* rock-salt CaS, +0.75% biaxial strain parallel to (001): PET-MAD-S 1.6 (machine-learned potential) volume per atom 23.5 Å^3/atom; vs lab value: unstrained CaS (Fm-3m): volume 23.03 Å³/atom (diffraction)